Calculated properties

We ran LDA on H2 S1 Sr2 (space group I4/mmm) and found that its formation energy is -1.28 eV per atom.
We ran HSE06 on As2 Y1 Zr1 (space group R-3m) and found that its formation energy is -1.55 eV per atom.
We ran HSE06 on Al1 Na1 S1 Se3 Zn2 (space group Cm) and found that its formation energy is -1.02 eV per atom.
We ran r2SCAN-L on Ge5 Pb1 Si2 (space group Pmm2) (remark: doubtful: it includes the strain energy of another functional's geometry) and found that its formation energy is 0.13 eV per atom.
When Sn3 Zn7 (space group C2/m) is calculated with HSE06, the formation energy is 0.13 eV per atom.
We ran r²SCAN on Be4 Hg1 S2 Te3 (space group R3m) and found that its formation energy is -0.49 eV per atom.
Experiment gives KTaO3 (Pm-3m) a formation enthalpy of -1408 kJ/mol (perovskite, powder, calorimetry). When cubic KTO (initial structure: P4mm) is calculated with RPA@r2SCAN (remark: doubtful: it includes the strain energy of another functional's geometry), the formation energy is -2.88 eV per atom.
We ran r²SCAN on Mg3ZnSi2O8 (space group Cm) and found that its formation energy is -2.66 eV per atom.
We ran MACE-MPA-0 (machine-learned potential) on Ir2 Zr1 (space group Cmmm) and found that its formation energy is -0.75 eV per atom.
When Mg2AuAg (space group Fm-3m) (started as I4/mmm) is calculated with PET-OMAD-S (machine-learned potential), the formation energy is -0.44 eV per atom.
When Ca1 Lu1 S2 (space group P6_3/mmc) is calculated with HSE06 (remark: doubtful: it includes the strain energy of another functional's geometry), the formation energy is -2.10 eV per atom.
We ran HSE06 on Ga1 Ru3 Ti2 (space group P4/mmm) and found that its formation energy is -0.90 eV per atom.
We ran SCAN on GePb3C3Sn (space group Pmm2) (remark: doubtful: it includes the strain energy of another functional's geometry) and found that its formation energy is 1.16 eV per atom.
When Be1 K1 Sb1 (space group P-6m2) is calculated with rSCAN (remark: doubtful: it includes the strain energy of another functional's geometry), the formation energy is -0.36 eV per atom.
When SnWS4 (space group P2/m) is calculated with r2SCAN+rVV10, the formation energy is -0.56 eV per atom.
When Ga1 W1 Zn2 (space group P4/mmm) is calculated with r²SCAN, the formation energy is 0.18 eV per atom.